Simulation summary

Calculations on beta-PbF2 (biaxially strained by +2.4% in the (001) plane, cell otherwise fixed) with GW (G0W0@PBE) yield a theoretical lowest direct band-gap energy E_dir of 6.440 eV. When unstrained PbF2 (Fm-3m) is measured, the band gap is 5.84 eV (298 K, reflectance).

With PBE, we obtain for B3N2P (space group Imm2) ([100] axis strained uniaxially by -0.8%) a theoretical lowest direct band-gap energy E_dir of 0.672 eV.

Calculations on Al3ScO6 (space group R3) ([0001] axis strained uniaxially by +2.4%) with PBEsol yield a theoretical lowest direct band-gap energy E_dir of 5.338 eV.

Calculations on wurtzite GaN (space group P63mc) with r²SCAN yield a theoretical lowest direct band-gap energy E_dir of 2.523 eV. Experimentally, GaN (P63mc) has a band gap of 3.45 eV (hexagonal).

Calculations on rutile FeF2 (+2% equibiaxial strain in (001)) with HSE06 yield a theoretical lowest direct band-gap energy E_dir of 3.927 eV and a largest atomic spin magnetic moment of 3.726 Bohr magnetons. When unstrained FeF2 (rutile, P42/mnm) is measured, the ordered moment is 3.93 μB (single crystal, for Fe, high-energy nonresonant magnetic x-ray diffraction).

With revPBE, we obtain for ZrTi2Pb3O9 (space group P4/mmm) a theoretical lowest direct band-gap energy E_dir of 1.690 eV.

Calculations on wurtzite BeS (space group P63mc) (at 5 GPa) with GW (G0W0@LDA) yield a theoretical lowest direct band-gap energy E_dir of 6.764 eV.

With GW (G0W0@LDA), we obtain for GaInP2 (space group P3m1) a theoretical lowest direct band-gap energy E_dir of 1.281 eV. Measurements on Ga0.5In0.5P (alloy, F-43m) find a band gap of 1.9 eV (298 K, direct, random alloy (disordered Ga/In)).

Calculations on Ta2ScYO8 (space group C2) (under +6.75% shear between [100] and [010]) with PBE yield a theoretical lowest direct band-gap energy E_dir of 3.905 eV.

Calculations on AlB7N8 (space group Imm2) with LDA yield a theoretical lowest direct band-gap energy E_dir of 2.678 eV.

With HSE06@PBE, we obtain for SnGaAlCd3O8 (space group Cm) (+2% equibiaxial strain in (010)) a theoretical lowest direct band-gap energy E_dir of 1.938 eV.

Calculations on a two-dimensional structure of BiAs2SbSe3Te3 with HSE06@PBE yield a theoretical lowest direct band-gap energy E_dir of 1.338 eV.

With PBE, we obtain for Sn3GeSi2N8 (space group Pm) (-1.5% equibiaxial strain in (001)) a theoretical lowest direct band-gap energy E_dir of 1.031 eV.

Calculations on SnSi4Ge5 (space group I-4m2) (-3.6% equibiaxial strain in (001)) with GFN1-xTB (tight binding) (remark: doubtful: the gap is so narrow that the bands may be crossed or inverted) yield a theoretical lowest direct band-gap energy E_dir of 0.405 eV.

Calculations on Li2KAsO4 (space group I-42m) with HSE06 yield a theoretical lowest direct band-gap energy E_dir of 6.374 eV.

With HSE06@PBE, we obtain for TlO4Cl (space group F-43m) a theoretical lowest direct band-gap energy E_dir of 6.234 eV.